Calculated properties

Calculations on monoclinic Fe2ReCl10 in C2/m with r2SCAN+U+rVV10 yield an atomic volume of 23.6 Å^3/atom.

With r²SCAN, we obtain for orthorhombic TaV2B4 in Immm a ΔE_f of -0.85 eV atom⁻¹.

Calculations on orthorhombic AlNbCl8 in Cmcm with r2SCAN+rVV10 yield a ΔE_f of -1.67 eV atom⁻¹.

With r²SCAN, we obtain for orthorhombic Sr2ScAlO5 in Ima2 a calculated energy gap of 3.88 eV.

With GGA-PBE, we obtain for tetragonal LiSr2RuO6 in I4/m a density of 5.13 g/cm³, an energy relative to the most stable decomposition products of -39 meV per atom, an energy of cohesion of 4.93 eV atom⁻¹ and a Fermi-level density of states of 0.49 per eV per atom.

Calculations on orthorhombic KF3 in Pnma with r2SCAN+rVV10 yield an atomic volume of 14.9 Å^3/atom.

With r2SCAN+rVV10, we obtain for orthorhombic CaY2Se4 in Cmmm an atomic volume of 27.1 Å^3/atom.

Calculations on tetragonal Ti2RhIrBi2 in P-4m2 (compare: mixture) with LDA against the same mixture yield a LDA energy relative to the mixture of competing phases of 62 meV per atom.

With r2SCAN+U, we obtain for Fe2ClF5 in I41md a maximal altermagnetic spin-splitting energy of 0.40 eV, a mean altermagnetic band splitting of 0.035 eV and an E(lowest non-altermagnetic order) − E(lowest altermagnetic order) of 16.4 meV per magnetic atom.

As measured, NiCl2 (R-3m) has a volume of 20.31 Å³/atom (diffraction). With r2SCAN+U, we obtain for CdCl2-type NiCl2 an atomic volume of 21.1 Å^3/atom.

Calculations on monoclinic LiMn3O6 in C2/m with r2SCAN+U yield a density of 4.15 g/cm³ and an energy relative to the most stable decomposition products of 41 meV per atom.

With r2SCAN0, we obtain for monoclinic LuYCl6 in C2 an atomic volume of 31.3 Å^3/atom.

With r2SCAN+rVV10, we obtain for tetragonal Cs2BeMn2Te4 in P4_2/mcm a maximum spin polarization of the current over all directions of 0.0 %, a maximal altermagnetic spin-splitting energy of 0.00 eV, a mean altermagnetic band splitting of 0.000 eV and an E(lowest non-altermagnetic order) − E(lowest altermagnetic order) of -2.0 meV per magnetic atom.

Calculations on YbOCl in R-3m with r2SCAN+rVV10 yield an atomic volume of 18.2 Å^3/atom.

With r2SCAN+rVV10, we obtain for tetragonal HfWS in P4/nmm a net magnetization of 0.00 μB per atom.

Calculations on tetragonal Ta2Co2In in P4/mbm with r²SCAN yield a density of 12.89 g/cm³, an energy relative to the most stable decomposition products of 67 meV per atom, an energy of cohesion of 5.65 eV atom⁻¹ and a Fermi-level density of states of 0.28 per eV per atom.

With the learned potential PET-MAD, at its own relaxed structure and not DFT's, we obtain for monoclinic RbPd3SnAs in C2/m a MLFF-relaxed volume of 23.70 Å^3/atom, an energy of formation from structural optimisation using only a machine-learning force field of -0.477 eV atom⁻¹ and an energy above hull after MLIP-only relaxation of 81 meV per atom.

As measured, YVO4 (I41/amd) has a density of 4.25 g/cm³ (zircon, calculated from X-ray cell). Calculations on wakefieldite (YVO4) with GGA-PBE yield a density of 4.15 g/cm³, an energy relative to the most stable decomposition products of -182 meV per atom and an energy of cohesion of 6.72 eV atom⁻¹.

Calculations on AgVF7 in P21 with r2SCAN+U yield a net magnetization of 0.02 μB per atom.

Calculations on trigonal Sc2CICl in P3m1 with r2SCAN+rVV10 yield a ΔE_f of -1.47 eV atom⁻¹.

Calculations on Cs2KGaAs2 in Ibam with HSE yield a calculated min. direct gap of 1.47 eV.

With HSE, we obtain for monoclinic NaPS3 in Cm a calculated min. direct gap of 1.05 eV, a density of 2.19 g/cm³ and an energy relative to the most stable decomposition products of 148 meV per atom.

Measurements on H2O (R-3) find a volume of 8.45 Å³/atom (diffraction). Calculations on H2O in P42nm (no spin) with r2SCAN+rVV10 yield an atomic volume of 6.1 Å^3/atom.

With r2SCAN+rVV10, we obtain for K2NiCl6 in P-3m1 a density of 2.67 g/cm³ and an energy of cohesion of 3.05 eV atom⁻¹.